Calculated properties

| crystal | space group | case | theory | remark | formation energy from the elements [eV/atom] | experiment |
|---|---|---|---|---|---|---|
| Hf3TeSe8 | R-3m | - | r2SCAN-L | doubtful: it includes the strain energy of another functional's geometry | -1.1 | - |
| La₃GaO (lanthanum gallium oxide) | Pm-3m | - | r²SCAN | - | -1.5 | - |
| CaOF | C2/m | - | r²SCAN | - | -3.2 | - |
| In₂BiSbSe₄ | P2/m | - | DFT-LDA | - | -0.3 | - |
| Ag2CuIn | Pmm2 | - | GGA-PBEsol | - | 0.0 | - |
| intermetallic ZrNi₄Zn | F-43m | - | r2SCAN+rVV10 | - | -0.4 | - |
| intermetallic ZnInAl | P4/nmm | - | GGA-PBEsol | - | 0.0 | - |
| BaFeSO | P2₁/m | - | vdW-DF-C09 | doubtful: it includes the strain energy of another functional's geometry | -1.8 | - |
| CuCd2GaTe4 | I-42m | - | r2SCAN+D3(BJ)-ATM | - | -0.4 | - |
| MnSc₂O (manganese scandium oxide) | R3m | - | HSE | - | -1.4 | - |
| InAlBAs₃ | P3m1 | - | DFT-LDA | - | 0.0 | - |
| wurtzite cadmium oxide | - | wurtzite starting geometry | GGA-PBEsol | - | -1.0 | CdO (monteponite, Fm-3m): formation enthalpy = -61.7 kcal/mol (298 K) |
| ordered PbS₀.₂₅Se₀.₂₅Te₀.₅ | R-3m | - | r2SCAN+rVV10 | - | -0.6 | - |
| hexagonal niobium diboride | - | - | SCAN | - | -0.7 | formation enthalpy = -198 kJ/mol (298 K, calorimetry) |
| MoZn | P21/m | - | AM05 | - | 0.1 | - |
| Na₂In₃Br₄Cl | C2/m | - | r²SCAN | - | -1.3 | - |
| MgCo3Mn6O16 | P3m1 | - | GGA-PBEsol | not the ground state | -1.6 | - |
| Ti₃Ir₂AgGaAl₂ | Amm2 | - | GGA-PBEsol | - | -0.6 | - |
| Hf₂NbAlC₄ (hafnium niobium aluminum carbide) | Pmmm | - | optPBE-vdW | - | -0.6 | - |
| MoTaAlC | P63mc | - | HSE | - | -0.4 | - |
| ordered Cs₀.₅Rb₀.₅PbI₃ | Pmn2₁ | - | MACE-MPA-0 (machine-learned potential) | - | -1.2 | - |
| InGa₅Sb₄As₂ | P1 | - | HSE | - | -0.3 | - |
| ordered Mg₀.₅Zn₃.₅S₃O | P3m1 | - | r²SCAN | - | -1.2 | - |
| intermetallic YScCu | P4/nmm | - | r²SCAN | - | -0.2 | - |